We ran PBE on monoclinic Sr2HfZrO6 in P21/c (+0.8% biaxial strain in the (001) plane) and found that its energy relative to the unstrained cell is 1.416 meV/atom and its mean in-plane stress, positive in tension is 2.250 GPa.
We ran LDA on tetragonal SmRuSi in P4/nmm and found that its calculated band gap is 0.0 eV.
We ran non-SCC DFTB (tight binding) on 4H-silicon carbide in P63mc (+0.5% biaxial strain in the (0001) plane) and found that its lowest optical phonon at the zone centre (negative if imaginary) is 201.0 cm⁻¹.
We ran PBEsol on trigonal Al3AsP2 in P3m1 and found that its calculated band gap is 1.2 eV.
We ran BLYP on rhombohedral TaNb2HfC3 in R3m (on the lattice of TaNb2VC3) and found that its density of states within about 0.2 eV of the Fermi level is 0.370 states/eV per atom.
When tetragonal Ba3SrZr2Pb2O12 in I4mm is calculated with PBEsol, the density is 7.148 g/cm³, the mean distance to the nearest neighbour is 2.243 Å, the lattice constant a is 5.966 Å, the lattice constant c is 16.82 Å and the mean distance from the Pb site to its 6 nearest neighbours is 2.125 Å.
We ran PBEsol on a nanosheet of bismuth chloride (BiCl3) (-2.4% biaxial strain in its plane) and found that its ionization potential is 7.6 eV.
We ran MACE-MPA-0 (machine-learned potential) on FePd2PtNi4 in P4mm and found that its volume is 13 Å³/atom.
We ran PBE+D3(BJ) on Bi2InSbTe6 in R3m and found that its volume is 32 Å³/atom.
When trigonal SnGe3 in P3m1 (+2.4% uniaxial strain along [0001], other dimensions held) is calculated with PBEsol, the mean distance to the nearest neighbour is 2.549 Å, the shortest distance from Ge to its first shell of neighbours is 2.500 Å and the longest distance from Ge to its first shell of neighbours is 2.705 Å.
When HgZnS2 in P3m1 (at 3 GPa) is calculated with r²SCAN, the lattice constant a is 3.905 Å, the lattice constant c is 19.70 Å, the density is 6.320 g/cm³, the mean distance to the nearest neighbour is 2.364 Å, the shortest distance from Zn to its first shell of neighbours is 2.285 Å and the longest distance from Zn to its first shell of neighbours is 2.362 Å.
We ran PBEsol on Y3TlP4 in Pm-3m and found that its bulk modulus is 85 GPa.
When rhombohedral TaTiSi2 in R-3m is calculated with MACE-MPA-0 (machine-learned potential), the lowest optical phonon at the zone centre (negative if imaginary) is 159.5 cm⁻¹.
When orthorhombic Ba2ScTaO6 in Amm2 is calculated with MACE-MPA-0 (machine-learned potential), the formation energy is -3.3 eV/atom.
We ran PBE on tetragonal NaLaRu2O6 in I-42m (-1.6% biaxial strain in the (001) plane) (remark: doubtful) and found that its density of states within about 0.2 eV of the Fermi level is 0.396 states/eV per atom and its spin polarisation near the Fermi level is -47.78 %.
When tetragonal BaAl4 in I4/mmm (-4.5% biaxial strain in the (100) plane) is calculated with PBE, the lattice constant c is 10.82 Å, the density is 3.635 g/cm³, the mean distance to the nearest neighbour is 2.777 Å, the shortest distance from Ba to its first shell of neighbours is 3.438 Å, the longest distance from Ba to its first shell of neighbours is 3.633 Å and the strain normal to the (100) plane is 3.409 %. Experiment gives unstrained BaAl4 (I4/mmm) a density of 3.54 g/cm³ (X-ray density). Experiment gives unstrained BaAl4 (body-centred tetragonal BaAl4 type, I4/mmm) a = 4.566, c = 11.278 Å.
We ran BKS (force field) on hexagonal silica (SiO2) in P6222 (-0.5% uniaxial strain along [0001]) and found that its volume is 14 Å³/atom. Experiment gives unstrained SiO2 (P6222) a volume of 13.23 Å³/atom (diffraction).
We ran vdW-DF-cx on wurtzite gallium nitride (remark: without LO-TO splitting) and found that its highest zone-center phonon is 660 cm-1. Measurements on GaN (P63mc) find a highest zone-centre phonon of 692 cm⁻¹ (300 K, inelastic x-ray scattering).
When anti-Ruddlesden-Popper Ca4Sb2O in I4/mmm (-0.8% biaxial strain in the (001) plane) is calculated with PBE+D3(BJ), the hole mass (harmonic mean over directions) is 0.241 m_e, the energy relative to the unstrained cell is 1.235 meV/atom and the mean in-plane stress, positive in tension is -1.013 GPa.
We ran vdW-DF-C09 on cubic aluminum nitride in F-43m (-1% biaxial strain in the (111) plane) and found that its lowest optical phonon at the zone centre (negative if imaginary) is 663.8 cm⁻¹.
We ran PBE+D3(BJ) on trigonal ZrSnS2Se2 in P3m1 and found that its calculated band gap is 0.5 eV.
When Al4P2AsSb in P-42m (-2.4% uniaxial strain along [110]) is calculated with MACE-MPA-0 (machine-learned potential), the energy relative to the unstrained cell is 4.397 meV/atom and the uniaxial stress, positive in tension is -2.513 GPa.
We ran PBE0@PBE on monoclinic Sn3SiO8 in C2/m and found that its calculated band gap is 3.5 eV.
When rhombohedral Zn2SnSiO6 in R3 is calculated with rigid-ion Morse (force field) (remark: without LO-TO splitting), the highest zone-center phonon is 834 cm-1.
We ran EAM (force field) on Co11Pd3 in P3m1 (+2.4% biaxial strain in the (0001) plane, other dimensions held) and found that its energy relative to the unstrained cell is 16.64 meV/atom and its mean in-plane stress, positive in tension is 8.766 GPa.
We ran PBEsol on rhombohedral TiSi3O8 in R-3m (R-3m order with 38% unlike pairs) and found that its energy relative to the R3m order with 50% unlike pairs is 1.290 meV/atom.
We ran MACE-MPA-0 (machine-learned potential) on orthorhombic MnFeNi2 in Pmm2 and found that its shear modulus (Hill average) is 85.99 GPa, its Young's modulus (Hill average) is 216.5 GPa, its Poisson's ratio (Hill average) is 0.259, its longitudinal speed of sound in a polycrystal is 5.692 km/s, its transverse speed of sound in a polycrystal is 3.247 km/s and its elastic Debye temperature is 474.4 K.
We ran PBE on cubic Ba2BiTaO6 in Fm-3m (+2% uniaxial strain along [001], other dimensions held) and found that its mean distance to the nearest neighbour is 2.255 Å, its shortest distance from O to its first shell of neighbours is 2.003 Å and its longest distance from O to its first shell of neighbours is 2.028 Å.
We ran PBEsol on orthorhombic Zr2SiGeO8 in Pmmm (-0.5% biaxial strain in the (010) plane) and found that its longest distance from Zr to its first shell of neighbours is 2.087 Å and its strain normal to the (010) plane is 0.165 %.
We ran PBEsol on tetragonal Sr2SnTiO6 in P4/mmm and found that its density is 5.752 g/cm³, its mean distance to the nearest neighbour is 2.123 Å, its lattice constant a is 3.989 Å, its lattice constant c is 7.943 Å and its mean distance from the Sr site to its 12 nearest neighbours is 2.817 Å.
When orthorhombic W2MoSi6 in C222 is calculated with LDA (remark: without LO-TO splitting), the highest zone-center phonon is 424 cm-1.
When trigonal SiGe in P3m1 (+1.6% biaxial strain in the (0001) plane) is calculated with Tersoff (force field) (remark: without LO-TO splitting), the highest zone-center phonon is 496 cm-1. Experiment gives Si0.5Ge0.5 (diamond-type random alloy, Fd-3m) a highest zone-centre phonon of 490 cm⁻¹ (film, 300 K, Raman scattering).